Calculated properties

## ordered Mg0.25Cd0.75 in Pmmn
WC results
density of states within about 0.2 eV of the Fermi energy: 0.295 states/eV per atom

## Rb3NbO4 in I-42m
BEEF-vdW results
m_h* (harmonic average over directions): 4.624 m_e
polycrystalline shear modulus in the Voigt-Reuss-Hill approximation: 7.49 GPa
Young's modulus E in the Hill approximation: 20.56 GPa
stiffness matrix element C11: 37.38 GPa
stiffness matrix element C12: 19.88 GPa

## C2H6Zn in P21/c
r2SCAN+rVV10 results
atomic volume: 9.2 Å3/atom
experimental value: volume = 10.61 Å³/atom (150 K, diffraction)

## HfCo2Sn in P42/mmc, spins ferromagnetic
PBEsol results
atomic volume: 14.8 Å3/atom
experimental value: HfCo2Sn (Fm-3m): volume = 15.03 Å³/atom (diffraction)

## PdFe5B2 in Immm, spins ferromagnetic
PBEsol results
atomic volume: 10.2 Å3/atom

## cobalt(II) sulfide in I4/m
MACE-MPA-0 (machine-learned potential) results
atomic volume: 13.5 Å3/atom
experimental value: CoS (P63/mmc): volume = 12.66 Å³/atom (diffraction)

## Hf4ZrS9Se in P3m1
HSE06+D3 results
unit-cell parameter a: 3.637 Å
c: 30.30 Å
ρ: 5.610 g/cc
average distance from each atom to its closest neighbor: 2.546 Å

## Nb3Au in Pm-3n, +1.5% uniaxial strain along [001], other dimensions held
PBEsol results
density of states within about 0.2 eV of the Fermi energy: 1.457 states/eV per atom
strain energy E_s: 3.819 meV/atom
uniaxial normal stress (compression negative): 5.209 GPa

## Mo2S3Te, sheet
GAM results
remark: doubtful
CBM depth below vacuum: 4.48 eV

## Li2BaGeO4 in I-42m
PBEsol+D3(BJ) results
atomic volume: 12.6 Å3/atom

## D019 Fe3Sn in P63/mmc
PBEsol results
atomic volume: 13.2 Å3/atom
experimental value: volume = 13.98 Å³/atom (diffraction)

## Ag3TlTiS4 in P-43m
HSE06 results
Hill-averaged Poisson ratio: 0.404
longitudinal sound speed in the polycrystalline material: 2.953 km s⁻¹
transverse sound velocity v_t of the polycrystalline aggregate: 1.185 km s⁻¹
elastic-constant Debye temperature T_D: 134.1 K

## Cu4InSn2Sb in I4/mmm
r2SCAN+rVV10 results
E_form: 0.24 eV/atom

## NiAg8In5 in Amm2, at 20 GPa
r²SCAN results
density of states within about 0.4 eV of the Fermi energy: 0.288 states/eV per atom

## W3VSe8 in P-6m2
r2SCAN+rVV10 results
remark: doubtful: it includes the strain energy of another functional's geometry
E_form: -0.66 eV/atom

## Sb7O5F11 in C2, at 7.5 GPa
G0W0+BSE results
binding energy E_bind of the lowest momentum-direct exciton: 0.542 eV
optical gap (lowest bright exciton): 5.292 eV
refractive index at λ = 589 nm from the Bethe–Salpeter equation: 2.143